DFT results

At the PET-OMat-S (machine-learned potential) level, Sn2Au3Ni3 (space group R-3m) (ε_biax = +1.5% in the (11-20) plane) shows an E_strain of 1.742 meV/atom and a half-trace of the in-plane stress tensor (compression negative) of 1.031 GPa.

According to PBE+D3(BJ), epsilon-InSe (ε_biax = +2% in the (0001) plane) has a strain perpendicular to the (0001) plane of -1.698 %.

At the PW91 level, wurtzite CuCl (space group P6_3mc) (ε_biax = +0.5% in the (0001) plane) shows a mean atomic volume of 20.5 Å^3/atom. Measurements on unstrained CuCl (P63mc) find a volume of 21.25 Å³/atom (diffraction).

At the DFT-PBEsol level, rocksalt BeSe shows a bulk modulus K of 94 GPa. As measured, BeSe (F-43m) has a bulk modulus of 92.2 GPa.

According to MACE-MPA-0 (machine-learned potential), AlRh (space group Pm-3m) (constrained to the NiAl lattice) has a bulk modulus K of 342 GPa.

At the MACE-MPA-0 (machine-learned potential) level, PbZrSr2O6 (space group Fm-3m) shows a shear modulus (VRH average) of 65.93 GPa, a modulus of elasticity (Hill average) of 170.7 GPa, an elastic modulus C11 of 259.1 GPa, an elastic modulus C12 of 78.17 GPa and an elastic modulus C44 of 53.25 GPa.

According to PET-OMAD-S (machine-learned potential), InCuNa2P2 (space group P-4m2) has a frequency of the lowest Γ-point optical mode (negative values denote imaginary frequencies) of 74.83 cm⁻¹.

At the DFT-PBE level, InSc3O6 (space group R-3) shows an elastic modulus C33 of 235.2 GPa and an elastic modulus C44 of 72.90 GPa.

At the DFT-PBEsol level, Sn3SiO8 (space group Pmmm) shows a mean atomic volume of 11.2 Å^3/atom.

According to DFT-PBEsol, NiFe7 (space group P-6m2) (under uniaxial strain of -2% in the [0001] direction) has a density of states within about 0.2 eV of the Fermi energy of 1.232 states/eV per atom, a spin polarization near EF of -4.99 %, a maximum site-projected spin moment of 0.735 Bohr magnetons, an E_strain of 6.064 meV/atom and a uniaxial stress σ (positive in tension) of -9.684 GPa.

At the DFT-PBE level, Ga2CuAgSe4 (space group I-4) (ε_biax = +2% in the (001) plane) shows an a of 5.958 angstrom, a unit cell dimension c of 11.06 angstrom, a mass density of 5.301 g cm⁻³, an average distance from each atom to its closest neighbor of 2.495 angstrom, a minimum distance from Se to its nearest neighbors of 2.469 angstrom and a maximum first-shell Se–neighbour separation r_max of 2.654 angstrom.

At the PBEsol+D3 level, ZnCd5S5Se (space group P31m) shows a mean atomic volume of 23.8 Å^3/atom.

According to DFT (LDA), Y2LiNaSe4 (space group Cm) has a hole effective mass (harmonic mean over directions) of 0.381 m_e.

At the r²SCAN0 level, Ga2PN (space group P-4m2) shows a computed bandgap energy of 2.20 eV.

At the revTPSS level, HFeO2 (space group P-1) (remark: doubtful) shows a hole effective mass (harmonic mean over directions) of 2.567 m_e.

At the HSE06@PBE level, Al3InP2As2 (space group Pmm2) shows a computed Eg^dir of 2.035 eV.

According to DFT (LDA), HfOS (space group P-4m2) has a computed Eg^dir of 1.627 eV.

According to DFT-PBE, body-centered tetragonal ZnO (ε_biax = +0.5% in the (001) plane) has a mean atomic volume of 13.1 Å^3/atom. When unstrained ZnO (P63mc) is measured, the volume is 11.90 Å³/atom (298 K, diffraction).

According to DFT-PBE, Pb2SO5 (space group C2/m) (+1% biaxial strain in the (001) plane) has an E_strain of 0.602 meV/atom and a half-trace of the in-plane stress tensor (compression negative) of 0.691 GPa.

At the DFT-PBEsol level, Fe3Mn (space group P4/mmm) shows a formation energy of 0.04 eV per atom.

According to DFT-PBEsol, wurtzite InP has a frequency of the lowest Γ-point optical mode (negative values denote imaginary frequencies) of 50.35 cm⁻¹.

At the SevenNet-0 (machine-learned potential) level, fcc Au ((001)-plane biaxial strain: +4.5%, cell clamped out of plane) shows an E_strain of 52.56 meV/atom and a half-trace of the in-plane stress tensor (compression negative) of 9.110 GPa.

At the DFT-r2SCAN level, CdLu (space group Pm-3m) (constrained to the SmCd lattice) shows a density of states within about 0.2 eV of the Fermi energy of 0.684 states/eV per atom and an avg. Fermi velocity vF of 6.231 10⁵ m/s.

At the PBE+D3 level, SnSi7C8 (space group R3m) (ε_biax = +1% in the (0001) plane) shows a computed bandgap energy of 0.68 eV.